| crystal | space group | system | experiment | method | remark | result |
|---|---|---|---|---|---|---|
| BaPbZr2O6 | Pmm2 | +2% biaxial strain in the (001) plane | - | LAK | doubtful | electron effective mass 0.78 electron masses |
| Mg2AsI | P3m1 | - | - | r2SCAN0 | - | calculated band gap 3.43 eV |
| orthorhombic HfGeTi2O8 | Pmm2, orthorhombic | - | - | r2SCAN0 | - | calculated smallest direct gap 4.998 eV |
| CsAu | Pm-3m | -0.75% uniaxial strain along [111] | unstrained CsAu (Pm-3m): optical gap = 2.6 eV (optical absorption) | r²SCAN | - | calculated band gap 1.20 eV |
| monoclinic HgSiO3 | C2/m, monoclinic | 6 GPa | - | PET-OMAD-S (machine-learned potential) | - | volume 11.0 Å³ per atom |
| rocksalt barium monotelluride | - | - | electronic permittivity = 5.66 (rock-salt), refractive index = 2.44 (cubic, at 589 nm, 298 K) | GGA-PBEsol | - | mean electronic relative permittivity 6.349; long-wavelength refractive index (mean over directions) 2.520; birefringence (extraordinary less ordinary index) 0.000 |
| rhombohedral Ba3RhFeO6 | R-3c, rhombohedral | - | - | r²SCAN | - | largest spin moment on one atom 4.020 μB |
| monoclinic Mg4TeSSe2 | Pm, monoclinic | - | - | MACE-MPA-0 (machine-learned potential) | - | lowest optical phonon at the zone centre (negative if imaginary) 48.31 cm⁻¹ |
| monoclinic Pb4SSeTe2 | Pm, monoclinic | - | - | rVV10 | - | volume 33.3 Å³ per atom |
| triclinic Li2Al2SiGe3O12 | P1, triclinic | uniaxial [100] strain of +1.6%, laterally clamped | - | PET-OMat-S (machine-learned potential) | - | energy relative to the unstrained cell 1.851 meV/atom; uniaxial stress, positive in tension 3.345 GPa |
| GaAlPAs | P3m1 | +0.5% biaxial strain in the (0001) plane | - | GGA-PBEsol | - | volume 21.7 Å³ per atom |
| tetragonal Ba2La2MnO6 | I4/mmm, tetragonal | - | - | GGA-PBEsol | doubtful | density of states within about 0.4 eV of the Fermi level 0.199 states/eV per atom; spin polarisation near the Fermi level -34.21 % |